Computed values

crystal, symmetry, theory, result, lab value
tetragonal BaSr₃Nb₂Mo₂O₁₂, P4̄, r2SCAN, volume 13.2 Å³/atom, -
cubic Rh₂NbIn, Fm3̄m, PBE, net moment 0.00 μB/atom, -
Ta3Pb, Pm-3n, r2SCAN, volume 19.1 Å³/atom, -
tetragonal LiAuI₂, P4̄2m, r2SCAN+rVV10, net moment 0.00 μB/atom, -
tetragonal indium(III) phosphate, I4̄, PBE, net moment 0.00 μB/atom, -
PbCoF8, Cmmm, r2SCAN+U, density 5.23 g/cm³, -
rhombohedral CoReO₄Cl, R3m, r2SCAN, density 4.23 g/cm³; energy above competing phases 45 meV/atom; cohesive energy 5.05 eV/atom, -
monoclinic KVB₂O₆, Cc, r2SCAN, net moment 0.00 μB/atom, -
AcTh2P2, I41/amd, r2SCAN, density 8.23 g/cm³; cohesive energy 5.66 eV/atom; states at Fermi level 0.746 per eV per atom, -
Nb4TcSi, P4/mcc, r2SCAN, energy of formation -0.23 eV/atom, -
tetragonal Cr₂Rh₄ZnGe, P4/mmm, PBE, largest atomic moment 2.56 μB; magnetisation 0.00 T; size of the spin polarisation at Fermi level 0.0 %; lead of parallel spins over the best other order -35 meV per magnetic atom, -
orthorhombic CsMgPdF₅, Imma, "a learned potential, harmonic, on a structure that the potential relaxed and DFT didn't", "lowest optical phonon at Γ (negative if imaginary) by a learned potential 22 cm⁻¹; highest phonon at Γ without the LO shift by a learned potential 590 cm⁻¹; lowest phonon among the waves that double the cell (negative if imaginary) by a learned potential -10 cm⁻¹; most imaginary phonon (negative, or 0 if there is none) by a learned potential -28 cm⁻¹; top of the phonon spectrum by a learned potential 625 cm⁻¹", -
Ba2DySbO6, Fm-3m, r2SCAN, density 7.24 g/cm³; energy above competing phases -110 meV/atom, density 7.259 g/cm³ (cubic)
EuSO4, F-43m, r2SCAN, net moment 1.17 μB/atom, -
tetragonal Cs₂AuInI₆, I4/mmm, r2SCAN+rVV10, net moment 0.00 μB/atom, -
K2PbCuCl6, P21/c, r2SCAN+rVV10, largest atomic moment 0.55 μB; magnetisation 0.00 T; lead of parallel spins over the best other order -18 meV per magnetic atom, -
cubic LaIrC, P2₁3, PBE, energy of formation -0.23 eV/atom, -
LaAcAg2P4, Cm, r2SCAN+rVV10, net moment 0.00 μB/atom, -
monoclinic CdFe₂F₆, C2/c, r2SCAN, volume 11.5 Å³/atom, -
orthorhombic Sc₄OsC₄, Pmmm, r2SCAN, largest atomic moment 0.16 μB; magnetisation 0.10 T; size of the spin polarisation at Fermi level 17 %; lead of parallel spins over the best other order 18 meV per magnetic atom, -
tetragonal RbCoO₂, I4̄2d, r2SCAN+U+rVV10, density 4.66 g/cm³; energy above competing phases -15 meV/atom, "RbCoO2 (orthorhombic, Pbca): density 4.46 g/cm³ (powder, directly measured, not X-ray density)"
orthorhombic SrBiO₂Cl, Cmmm, r2SCAN+rVV10, volume 20.0 Å³/atom, -
LuYBr3, C2/m, r2SCAN+rVV10, density 5.77 g/cm³; energy above competing phases 12 meV/atom; cohesive energy 4.38 eV/atom, -
cubic Pb₂GaSbO₆, Fm3̄m, DD-r2SCANH with spin-orbit coupling, calculated band gap 2.97 eV, -
tetragonal IrAu₃Zn₅, I4mm, r2SCAN, net moment 0.00 μB/atom, -
orthorhombic perovskite sodium magnesium hydride, -, PBE, energy of formation -0.21 eV/atom, formation enthalpy -145 kJ/mol (from hydrogen's equilibrium pressures)
BaMgAsH, Pmn21, HSE06, calculated band gap 2.26 eV, -
orthorhombic LaPaAl₂, Amm2, r2SCAN, calculated band gap 0.00 eV, -
tetragonal BaRh₂Pb₂, I4/mmm, r2SCAN, volume 25.7 Å³/atom, -
monoclinic Ba₃Sn₂O₅(OH)₄, C2/m, r2SCAN+rVV10, bulk modulus 92 GPa, -
hexagonal Th₂Ni₂I, P6₃/mmc, "PBEsol, Reuss's bound at 300 K", Reuss bulk modulus at 300 K by PBEsol 62 GPa, -
rhombohedral rubidium chlorate, R3m, r2SCAN0, energy of formation -0.76 eV/atom, formation enthalpy -392.4 kJ/mol (298 K)